Simulation summary

Formula  Symmetry  Method  Remark  Result  measured
Sr2GeSe4  P2_1/m, No. 11  SevenNet-l3i5 (machine-learned potential)  -  cell volume per atom 29.4 Å³ per atom  Sr2GeSe4 (Ama2): volume = 28.70 Å³/atom (diffraction)
Zn2SrAs2  P-3m1, No. 164  r2SCAN+D3(BJ)  doubtful: it includes the strain energy of another functional's geometry  ΔE_f -0.82 eV per atom  -
NbTl2FrSe2S2  Fmm2, No. 42  PBEsol+SOC  doubtful: it includes the strain energy of another functional's geometry  ΔE_f -0.73 eV per atom  -
LiSrAs  P4/nmm  SOGGA  -  cell volume per atom 22.6 Å³ per atom  LiSrAs (Pnma): volume = 23.13 Å³/atom (295 K, diffraction)